Calculated properties

| formula | symmetry | case | functional | remark | result | lab value |
|---|---|---|---|---|---|---|
| Cr1 Rh2 Sn1 | I4/mmm | - | PBEsol+DMFT | - | calculated band-gap energy 0.00 eV | - |
| cotunnite-type CaCl2 | - | - | r2SCAN+D3(BJ)-ATM | doubtful: it includes the strain energy of another functional's geometry | formation energy per atom -2.77 eV atom⁻¹ | CaCl2 (Pnnm): formation enthalpy = -2.747 eV/atom (298 K, Kubaschewski thermochemical tables) |
| Ag3 Pd1 | Pm-3m | - | PET-OMAD-S (machine-learned potential) | - | atomic volume 16.0 Å³ per atom | - |
| TaNb5S6 | P-31m | +1% biaxial strain in the (0001) plane | LDA (VWN) | - | DOS near E_F (about ±0.4 eV) 0.627 states/eV per atom | - |
| S1 Se1 Sn1 | I4_1md | uniaxial [110] strain of +1.5% | DFT-PBEsol | - | frequency of the lowest Γ-point optical mode (negative values denote imaginary frequencies) 49.06 cm^-1; κ_l,avg (300 K) 4.017 W/m·K; 300 K lattice thermal conductivity (LTC) transverse to the c axis 4.076 W/m·K; lattice thermal conductivity parallel to c (300 K) 3.899 W/m·K; κ_l,avg (300 K, no isotope scattering) 4.064 W/m·K | - |
| B2 Fe3 Mn1 | Fmm2 | - | r2SCAN+rVV10 | - | atomic volume 9.3 Å³ per atom | - |
| Ba2Y2LiAg3 | I4mm | - | SevenNet-l3i5 (machine-learned potential) | - | Hill shear modulus 11.78 GPa; VRH Young's modulus 31.29 GPa; frequency of the highest optical mode at Γ in the computed cell 286.9 cm^-1; enthalpy of mixing ΔH_mix from the P4/mmm end members BaYAg2 and BaYLi2 -27.50 meV/atom; Poisson's ratio (Voigt–Reuss–Hill average) 0.329; longitudinal sound speed in the polycrystalline material 2.937 km/s | - |
| Ag4 Au1 Sn1 | C2 | - | DFT-PBEsol | - | DOS near E_F (about ±0.4 eV) 0.261 states/eV per atom; frequency of the highest optical mode at Γ in the computed cell 161.3 cm^-1; enthalpy of mixing ΔH_mix from the R32 end members Au5Sn and Ag5Sn -23.37 meV/atom | - |